hexagonal TiNi2Ge (P6_3/mmc), at the lattice parameters of ZrNi2Ge by HSE -> computed electronic band gap 0.00 eV
rhombohedral bismuth iron oxide by r²SCAN (remark: without LO-TO splitting) -> highest phonon wavenumber at q = 0 (without LO–TO splitting) 630 cm-1 [experimental value: highest zone-centre phonon 525 cm⁻¹ (rhombohedral R3c, bulk sample, E mode, Raman spectroscopy)]
Bi2S2Te (C2/m), +1.5% uniaxial strain along [100], other dimensions held by N12 -> computed electronic band gap 1.15 eV
Ag2GeS3 (Cmc21) by evGW0@r2SCAN -> computed electronic band gap 1.54 eV [experimental value: band gap 2.04 eV (powder, UV-vis diffuse reflectance)]
GeSi9 (R3m) by HSE -> computed electronic band gap 1.07 eV
Ti4AuAg (Cmmm) by HISS+SOC -> computed electronic band gap 0.00 eV
tetragonal BaPbW2O8 (I-4m2) by r²SCAN -> effective mass of electrons 1.26 m₀
L10 FePt (P4/mmm), +3% uniaxial strain along [100] by HSE12s -> lowest optical phonon frequency at Γ (imaginary shown as negative) 162.5 cm-1
Mg2YZn3 (P4/mmm) by optB88-vdW -> atomic volume 18.9 Å^3/atom
monoclinic Mg6IrRh2Cu3 (C2/m), at a pressure of 12 GPa by HSE -> computed electronic band gap 0.00 eV
3R-molybdenum(IV) selenide, under uniaxial strain of +1.5% in the [11-20] direction by r2SCAN+D3(BJ) -> lattice parameter c 19.39 Å, crystallographic density D_x 6.819 g/cm^3, mean NN distance 2.522 Å, shortest Mo–neighbor distance in the first coordination shell 2.522 Å, first-shell Mo bond distance (max.) 2.535 Å, average lateral strain -0.357 % [experimental value: unstrained MoSe2 (2H, P63/mmc): density 6.9 g/cm³; unstrained MoSe2 (3-layer polytype, R3m): a = 3.292, c = 19.392 Å (powder)]
Sr2CaI6 (P-62m) by GGA-PBEsol -> elastic tensor component C44 18.05 GPa, frequency of the highest optical mode at Γ in the computed cell 150.1 cm-1, Poisson's ratio (Voigt–Reuss–Hill average) 0.332, longitudinal sound velocity v_l (polycrystalline) 2.938 km s⁻¹, v_t (polycrystal) 1.474 km s⁻¹, θ_D from elastic constants 150.7 K